{"compound": "Sc-Zn-Al compound Sc2ZnAl", "space_group": "No. 123", "method": "PET-OMAD-S (machine-learned potential)", "E_f [eV atom⁻¹]": -0.44}
{"compound": "Ta3NbAs4P4", "space_group": "No. 1", "method": "optB88-vdW", "remark": "doubtful: it includes the strain energy of another functional's geometry", "E_f [eV atom⁻¹]": -0.56}
{"compound": "iridium silicide Ir2Si3", "space_group": "No. 164", "system": "using the Co2Si3 cell parameters", "method": "HSE06", "electronic DOS in a window of about ±0.2 eV centered on the Fermi energy [states/eV per atom]": 0.138}
{"compound": "ordered TiIn0.5Al0.5", "space_group": "No. 123", "method": "PET-OMat-S (machine-learned potential)", "E_f [eV atom⁻¹]": -0.29}
{"compound": "Pd-Ni-Ag-In compound PdNiAgIn2", "space_group": "No. 156", "system": "pressure: 12 GPa", "method": "LAK", "electronic DOS in a window of about ±0.2 eV centered on the Fermi energy [states/eV per atom]": 0.502}
{"compound": "ordered Hf0.5Zr0.5O2", "space_group": "No. 119", "system": "-0.75% equibiaxial strain in (001)", "method": "HSE06", "theoretical E_g^dir [eV]": 6.035}
{"compound": "cesium bromide CsBr", "space_group": "No. 194", "method": "PBEsol", "mean clamped-ion dielectric constant": 2.683, "zero-frequency electronic refractive index (directional average)": 1.638, "optical anisotropy Δn (n_e − n_o)": 0.040, "lab value": "CsBr (Pm-3m): electronic permittivity 2.78; CsBr (phase not stated): refractive index 1.698 (at 589 nm, coordination number 8)"}
{"compound": "CsK2BiF6", "space_group": "R3", "method": "r2SCAN", "effective mass of electrons [m₀]": 1.14}
{"compound": "Hg2Zn2SSe3", "space_group": "No. 160", "method": "PBEsol", "C44 [GPa]": 17.45, "Poisson's ratio from the Hill-averaged bulk and shear moduli": 0.350, "aggregate compressional wave velocity V_P [km/s]": 3.517, "transverse sound velocity v_t of the polycrystalline aggregate [km/s]": 1.690, "θ_D from the mean sound velocity [K]": 194.5}
{"compound": "w-BN", "system": "shear strain of +3.38% between the [1-100] and [11-20] directions", "method": "PBEsol", "minimum optical phonon frequency ω_min at the Γ point (imaginary modes negative) [cm⁻¹]": 466.8, "mean clamped-ion dielectric constant": 4.650, "zero-frequency electronic refractive index (directional average)": 2.156, "lab value": "unstrained BN (cubic): electronic permittivity 4.5 (polycrystal, 298 K, hot-pressed compact of crystallites, infrared reflectivity oscillator analysis); unstrained BN (phase not stated): refractive index 2.1 (long-wavelength electronic limit)"}
{"compound": "YSeO3F", "space_group": "No. 11", "method": "HSE06", "ρ [g/cm3]": 3.875, "avg. NN distance r_NN [angstrom]": 1.852, "cell parameter a [angstrom]": 4.393, "b lattice parameter [angstrom]": 7.010, "c-axis length [angstrom]": 6.565, "interaxial angle β in the conventional cell [deg]": 95.29}
{"compound": "SnSSe", "space_group": "I41md", "system": "+1% uniaxial strain along [110]", "method": "PET-MAD-S 1.6 (machine-learned potential)", "Tr(κ_L)/3 at 300 K [W/(m K)]": 4.153, "lattice thermal conductivity κ_⊥ (normal to c) at 300 K [W/(m K)]": 4.192, "c-axis lattice thermal conductivity at 300 K [W/(m K)]": 4.074, "mean κ_lat of the monoisotopic crystal at T = 300 K [W/(m K)]": 4.203}
{"compound": "cesium sodium cadmium selenide CsNaCdSe2", "space_group": "No. 119", "method": "r2SCAN-L", "E_f [eV atom⁻¹]": -1.12}
{"compound": "Ag2HgGeS3Te", "space_group": "No. 8", "system": "biaxially strained by +3% in the (001) plane, cell otherwise fixed", "method": "GW (G0W0@r2SCAN)", "remark": "doubtful", "theoretical band gap [eV]": 0.61}
{"compound": "barium gold oxide BaAuO2", "space_group": "No. 12", "method": "r2SCAN", "mean clamped-ion dielectric constant": 5.427, "zero-frequency electronic refractive index (directional average)": 2.329}
{"compound": "Cu-Zn-Al compound Cu4Zn3Al", "space_group": "No. 139", "method": "PBEsol", "electronic DOS in a window of about ±0.2 eV centered on the Fermi energy [states/eV per atom]": 0.212, "Voigt–Reuss–Hill shear modulus [GPa]": 40.37, "Young's modulus (Voigt–Reuss–Hill average) [GPa]": 110.3, "C11 [GPa]": 245.4, "C12 [GPa]": 32.00, "C13 [GPa]": 133.9}
{"compound": "cesium lanthanum mercury bromide CsLaHgBr6", "space_group": "No. 149", "system": "pressure: 1 GPa", "method": "WC", "theoretical band gap [eV]": 2.08}
{"compound": "Ca-Ru-Cu compound CaRuCu2", "space_group": "No. 160", "method": "PET-OMat-S (machine-learned potential)", "Voigt–Reuss–Hill shear modulus [GPa]": 26.85, "Young's modulus (Voigt–Reuss–Hill average) [GPa]": 70.33, "C11 [GPa]": 163.2, "C12 [GPa]": 67.21, "C13 [GPa]": 9.66, "C33 [GPa]": 95.80}
{"compound": "indium gallium telluride InGaTe", "space_group": "No. 156", "system": "under uniaxial strain of +1% in the [0001] direction", "method": "PET-OMAD-S (machine-learned potential)", "remark": "without LO-TO splitting", "highest-frequency Γ mode without LO–TO splitting [cm⁻¹]": 136}
{"compound": "ordered Sc0.5Ga0.5N", "space_group": "No. 156", "system": "under uniaxial strain of -4.5% in the [1-100] direction", "method": "HSE06", "theoretical E_g^dir [eV]": 3.412, "total energy per atom referenced to zero strain [meV/atom]": 15.86, "applied uniaxial stress (σ > 0 for tension) [GPa]": -8.499}
{"compound": "MgZn3S2Se2", "space_group": "C2", "method": "PBEsol", "highest Γ-point phonon frequency of the simulation cell [cm⁻¹]": 352.9, "mixing energy relative to Mg2SSe and Zn2SSe in the I-42d structure [meV/atom]": 9.272}
{"compound": "WSeS", "space_group": "No. 187", "system": "SL with (m, n) = (2, 2)", "method": "rVV10", "theoretical band gap [eV]": 0.71, "lab value": "WSeS (P3m1): optical gap 1.84 eV (film, 1 layer, photoluminescence band centre)"}
{"compound": "scandium cobalt aluminum silicide Sc3CoAl3Si2", "space_group": "No. 189", "method": "MACE-MPA-0 (machine-learned potential)", "C44 [GPa]": 97.78, "Poisson's ratio from the Hill-averaged bulk and shear moduli": 0.223, "aggregate compressional wave velocity V_P [km/s]": 7.506, "transverse sound velocity v_t of the polycrystalline aggregate [km/s]": 4.482, "θ_D from the mean sound velocity [K]": 582.3}
{"compound": "wurtzite BP", "space_group": "P63mc", "system": "-0.8% uniaxial strain along [0001]", "method": "r2SCAN", "remark": "without LO-TO splitting", "highest-frequency Γ mode without LO–TO splitting [cm⁻¹]": 821, "lab value": "unstrained BP (zinc blende, F-43m): highest zone-centre phonon 794 cm⁻¹ (300 K, Raman scattering)"}
{"compound": "Ni-Sn compound NiSn", "space_group": "No. 194", "system": "under uniaxial strain of -1.5% in the [0001] direction", "method": "r2SCAN+SOC", "electronic DOS in a window of about ±0.2 eV centered on the Fermi energy [states/eV per atom]": 0.485, "mean Fermi velocity ⟨v_F⟩ [10⁵ m/s]": 7.561}
{"compound": "double perovskite Sr2AlNbO6", "system": "under uniaxial strain of +1.6% in the [110] direction", "method": "PET-OMat-S (machine-learned potential)", "V/N [Å3/atom]": 12.3}
{"compound": "Ni-Cu-Ag compound NiCuAg3", "space_group": "No. 8", "system": "pressure: 16 GPa", "method": "AM05", "V/N [Å3/atom]": 13.1}
{"compound": "scandium hafnium gallium carbide Sc2HfGaC", "space_group": "No. 123", "method": "PBEsol", "(ρλ)_ab [10⁻¹⁶ Ω m²]": 22.41, "ρλ figure of merit for c-axis transport [10⁻¹⁶ Ω m²]": 17.11, "Poisson's ratio from the Hill-averaged bulk and shear moduli": 0.188, "aggregate compressional wave velocity V_P [km/s]": 6.136, "transverse sound velocity v_t of the polycrystalline aggregate [km/s]": 3.803, "θ_D from the mean sound velocity [K]": 484.1}
{"compound": "ordered AlP0.8Sb0.2", "space_group": "No. 44", "method": "r2SCAN", "effective mass of electrons [m₀]": 0.33}
{"compound": "fcc Cu", "system": "+0.5% equibiaxial strain in (110)", "method": "EAM (force field)", "V/N [Å3/atom]": 11.9, "lab value": "unstrained Cu (Fm-3m): volume 11.81 Å³/atom (diffraction)"}
{"compound": "wurtzite CdS", "system": "shear strain of +2.25% between the [0001] and [1-100] directions", "method": "PBEsol", "remark": "without LO-TO splitting", "highest-frequency Γ mode without LO–TO splitting [cm⁻¹]": 296, "lab value": "CdS (F-43m): highest zone-centre phonon 246 cm⁻¹ (film, 4.1 nm, 100 K, in situ resonant Raman)"}
{"compound": "NbWRuC", "space_group": "P-6m2", "method": "SevenNet-l3i5 (machine-learned potential)", "V/N [Å3/atom]": 13.5}